{"compound": "barium zinc fluoride", "space_group": "#36", "method": "optB86b-vdW", "elastic constant C33 [GPa]": 78.0, "elastic constant C44 [GPa]": 17.4, "elastic constant C66 [GPa]": 28.4}
{"compound": "arcanite (potassium sulfate)", "method": "HSE06+D3", "elastic constant C33 [GPa]": 65.5, "elastic constant C44 [GPa]": 14.0, "elastic constant C66 [GPa]": 21.7}
{"compound": "BaV2O6·H2O", "space_group": "#19", "method": "vdW-DF3-opt2", "elastic constant C33 [GPa]": 35.0, "elastic constant C44 [GPa]": 15.9, "elastic constant C66 [GPa]": 26.6}
{"compound": "zinc-blende mercury selenide", "space_group": "#216", "method": "PBEsol", "elastic constant C33 [GPa]": 61.4, "elastic constant C44 [GPa]": 22.3, "elastic constant C66 [GPa]": 22.3, "experimental value": "C44 = 22 GPa (at 300 K, by pulse-echo sound-velocity measurements)"}
{"compound": "antifluorite sodium sulfide", "space_group": "#225", "method": "r2SCAN0", "elastic constant C33 [GPa]": 59.3, "elastic constant C44 [GPa]": 19.6, "elastic constant C66 [GPa]": 19.6, "experimental value": "C44 = 21.3 GPa (antifluorite)"}
{"compound": "MnB4", "space_group": "P21/c", "method": "optB86b-vdW", "elastic constant C33 [GPa]": 532, "elastic constant C44 [GPa]": 234, "elastic constant C66 [GPa]": 229}
{"compound": "HgIn2Te4", "space_group": "I-42m", "method": "PBE", "elastic constant C33 [GPa]": 30.1, "elastic constant C44 [GPa]": 14.8, "elastic constant C66 [GPa]": 21.4, "experimental value": "C33 = 44.7 GPa (defect stannite, single crystal, ultrasonic pulse superposition), C44 = 21.4 GPa (defect stannite, single crystal, ultrasonic pulse superposition), C66 = 24.1 GPa (defect stannite, single crystal, 77 K or room temperature, ultrasonic pulse superposition)"}
{"compound": "dolomite CaMg(CO3)2", "space_group": "R-3", "method": "PBE+D3", "elastic constant C33 [GPa]": 110, "elastic constant C44 [GPa]": 40.2, "elastic constant C66 [GPa]": 66.1, "experimental value": "C33 = 113 GPa (dolomite, 298 K), C44 = 39.8 GPa (dolomite, 298 K)"}
{"compound": "cubic rubidium borohydride", "space_group": "#216", "method": "vdW-DF-cx", "elastic constant C33 [GPa]": 32.9, "elastic constant C44 [GPa]": 5.2, "elastic constant C66 [GPa]": 5.2}
{"compound": "Ti2CS MAX phase", "method": "RPBE", "elastic constant C33 [GPa]": 336, "elastic constant C44 [GPa]": 147, "elastic constant C66 [GPa]": 112}
{"compound": "rhombohedral bismuth", "space_group": "#166", "method": "PBE+D3", "elastic constant C33 [GPa]": 44.3, "elastic constant C44 [GPa]": 19.4, "elastic constant C66 [GPa]": 28.6, "experimental value": "C33 = 38.2 GPa (single crystal, 295 K), C44 = 11.23 GPa (single crystal, 298 K, adiabatic), C66 = 19.4 GPa (at 290 K, by ultrasonic pulse echo overlap, on a single crystal)"}
{"compound": "Mg10Si3O18H4", "space_group": "#34", "method": "HSE06+D3", "elastic constant C33 [GPa]": 307, "elastic constant C44 [GPa]": 98.9, "elastic constant C66 [GPa]": 99.4}